Crystal & Space group & System & Theory & Result & expt. \\
\hline
InN (indium mononitride) & Pm-3n & - & r²SCAN & volume 19 Å³/atom & InN (P63mc): volume = 15.39 Å³/atom (diffraction) \\
Ta5Au & P4/mmm & - & r²SCAN & magnetic moment 0.0 μB/atom & - \\
Y4NiRh3BiTe3 & R3m & temperature: 300 & r2SCAN+rVV10 & lattice thermal conductivity along c at 300 K by the Boltzmann equation in r2SCAN 4.01 W/(m K) & - \\
CaF2 & Fm-3m & (331) surface & r²SCAN & surface energy 0.7 J/m2 & CaF2 (Fm-3m): surface energy = 0.45 J/m² (experimental) \\
Mg2Ti3C2O3 & R-3m & - & r²SCAN & shear modulus 144 GPa; Young's modulus 350 GPa & - \\
rhombohedral barium titanium oxide (10-10) surface & - & - & r²SCAN & surface energy 1.0 J/m2 & - \\
AlB2-type hafnium diboride & - & spin-orbit: if heavy & Ziman's formula (on r2SCAN's electron-phonon coupling, with PBEsol's spin-orbit correction) & rise of the phonon-limited resistivity with temperature at 300 K in r2SCAN, with any correction for spin-orbit coupling 0.500 % per K & - \\
LaBiTe & P4/nmm & - & r2SCAN+D4 & density 8.05 g/cm³; energy above competing phases -85 meV/atom; states at Fermi level 0.13 per eV per atom & - \\